Simulation summary

Hf4GeC2(023) surface (space group Cmcm) by r2SCAN+rVV10 => work function 3.69 eV
SrCaN2 (space group C2/m), (100) surface by r2SCAN => surface energy 0.64 J/m²
MgZn2Se3 (space group Cc), neutral Zn vacancy (V_{Zn}), zinc-rich environment by r2SCAN+rVV10 => formation energy 4.06 eV
Ta2Fe3Ge (space group P63/mmc), double counting: fixed, kelvin: 600 by r2SCAN+DMFT at 600 K with a fixed double counting, paramagnetic => paramagnet's gap by DMFT 0.0 eV
TlNbB2O6 (space group Pna21) by r2SCAN => depth of the self-trapped electron's level 1.77 eV, electron self-trapping energy 0.67 eV
Hf3CuGa3 (space group C2/m), face: (2 0 -1) by r2SCAN => surface energy of the lowest termination of (20−1) 1.66 J/m²
LaCuTeS(102) surface (space group P21/c) by r2SCAN+rVV10 => surface energy 0.72 J/m²
Y2MoO6 (space group C2/c), interstitial Se by the study of a defect (r2SCAN, against HSE06's band edges) => defect's formation energy in mid-gap, under the growth that favours it 3.87 eV, interstitial's formation energy in mid-gap, from its element 3.87 eV
Al2BiP (space group I-42d), Ge on P's site by r2SCAN+rVV10, against HSE06's band edges => defect's donor level, below the conduction-band bottom 1.32 eV, defect's acceptor level, above the valence-band top 0.41 eV, defect's deepest level, from the nearer band edge 0.41 eV
Y4CoGa12 (space group Im-3m), S interstitial (S_{i}) by r2SCAN => volume that one added S atom takes up 28.8 Å³, change of the cell's net moment with one S atom added 0.00 μB
CaAl2As2O7 (space group R32) by r2SCAN => formation energy -2.50 eV per atom
La8InAl7O24 (space group Pm-3m) by HSE06 => theoretical band gap 4.70 eV
Ti6AuGa (space group Pm-3) by r2SCAN => elongation of the equilibrium shape 1, flatness of the equilibrium shape 1, mean surface energy of the equilibrium shape 2.04 J/m², formation energy of a 5 nm particle -0.112 eV per atom, sphericity of the equilibrium shape 0.98
tetradymite-type Bi2Te2Se (space group R-3m) by optB86b-vdW => formation energy -0.29 eV per atom; vs experiment: formation enthalpy -112 kJ/mol, or -0.232 eV/atom
BaNd2ZnO5 (space group I4/mcm) by r2SCAN => volume 14.7 Å³ per atom; vs experiment: volume 14.72 Å³/atom (diffraction)
FeZn (space group P4/nmm) by r2SCAN => formation energy 0.03 eV per atom
Co2MnSn (space group Fm-3m), interstitial Be by r2SCAN => volume that one added Be atom takes up 15.2 Å³, change of the cell's net moment with one Be atom added 1.07 μB
AgMgGaTe3 (space group C222) by r2SCAN+rVV10 => shear modulus 15 GPa, Young's modulus 41 GPa
SmTiO3 (space group Pnma) by r2SCAN+U => volume 12.1 Å³ per atom
GaMo4Se4S4(100) surface (space group F-43m) by r2SCAN => surface energy 0.41 J/m²
SrCaMgSi2O7 (space group P21) by G0W0 with the Bethe-Salpeter equation (from r2SCAN) (remark: estimated for the indirect exciton, with the direct one at 7.27 eV) => theoretical optical gap by G0W0 and the Bethe-Salpeter equation 6.87 eV
beta-gallium(III) nitride, Co interstitial (Co_{i}) by the study of a defect in DD-RSH-CAM (with r2SCAN's lattice and size correction) => defect's deepest level by DD-RSH-CAM, from the nearer band edge 0.57 eV
Sc2PbN (space group P63/mmc) by r2SCAN => bulk modulus 110 GPa
V3GaC2 (space group P63/mmc), F interstitial (F_{i}) by r2SCAN => binding energy of one added F atom 1.19 eV, volume that one added F atom takes up 8.4 Å³, change of the cell's net moment with one F atom added 0.00 μB